Calculated properties

At the DFT-PBE level, KSb (P2_1/c) shows a net spin moment of 0.0 μB/atom. According to DFT-r2SCAN, B1 CrN has an E_f of -0.8 eV per atom. When it is measured, the formation enthalpy is -121 kJ/mol (298 K). According to DFT-r2SCAN, Cs2Se (Fm-3m) has a computed band gap E_g of 2.2 eV. At the DFT-r2SCAN level, Mn2TiVO6 (Pc) shows a computed band gap E_g of 0.2 eV. According to r2SCAN+U, UO2 (Cmce) has a crystal density of 10.88 g/cm³ and a decomposition energy (negative if stable) of -164 meV atom⁻¹. When UO2 (Fm-3m) is measured, the density is 10.9 g/cm³ (288 to 298 K). According to DFT-HSE06, Li2GeF6 (P4_2/mnm) has a volume per atom of 10 Å3/atom. Measurements on Li2GeF6 (P321) find a volume of 10.48 Å³/atom (diffraction). At the r2SCANh level, Ac3O4(N3) (Cmmm) shows a volume per atom of 18 Å3/atom. At the r2SCAN+rVV10 level, RbGeCl3 (R3c) shows a crystal density of 2.97 g/cm³, a decomposition energy (negative if stable) of 25 meV atom⁻¹ and an E_coh of 3.31 eV per atom. According to r2SCAN+U, Fe(BF4)F (P4/n) has a maximum local moment m_max of 3.40 Bohr magnetons, a spontaneous magnetization of 0.00 T and an E(lowest non-FM order) − E(FM) of -19 meV per magnetic atom. At the DFT-r2SCAN level, CsRb3Se2 (P-4m2) shows a volume per atom of 45 Å3/atom. According to r2SCAN+rVV10, RbFeCl4 (I-42m) has a volume per atom of 32 Å3/atom. Measurements on RbFeCl4 (Pnma) find a volume of 31.08 Å³/atom (293 K, diffraction). At the PBE force theorem, Monte Carlo level, Fe7Sn (Im-3m) (transition: Curie) shows a T_C (magnetic force theorem) of 1354 K. According to DFT-r2SCAN, y-Y2Si2O7 has an E_f of -3.5 eV per atom. According to r2SCAN+rVV10, NaCu2InI6 (Cm) has an E_f of -0.6 eV per atom. According to DFT-HSE06, BaSr2HfB2O8 (P-3m1) has an E_f of -3.0 eV per atom. According to DFT-r2SCAN, LiLaTe2 (R-3m) has a crystal density of 5.18 g/cm³, a decomposition energy (negative if stable) of 23 meV atom⁻¹ and an E_coh of 4.12 eV per atom. At the r2SCAN+rVV10 level, K2Mn2OS2 (I4/mmm) shows a net spin moment of 0.0 μB/atom. At the r2SCAN+D4 level, NSF (P1) shows a volume per atom of 18 Å3/atom. At the DFT-r2SCAN level, FeGaF6 (Fm-3m) shows an E_f of -2.7 eV per atom. At the DFT-r2SCAN level, Rb4K2Fe2O5 (C2/m) shows a volume per atom of 21 Å3/atom. According to DFT-r2SCAN, Cr3OsO8 (C2/m) has an E_f of -2.0 eV per atom. According to r2SCAN+U, ScWO4 (Cmmm) has a computed minimum vertical gap between the valence and conduction bands of 2.27 eV. According to HSE06+D3, PI3 (R3m) has a volume per atom of 37 Å3/atom. According to DFT-r2SCAN, Ca(ClO4)2 (I-4) has a crystal density of 2.80 g/cm³, a decomposition energy (negative if stable) of 130 meV atom⁻¹ and an E_coh of 3.13 eV per atom. Measurements on Ca(ClO4)2 (Pbca) find a density of 2.65 g/cm³ (298 K).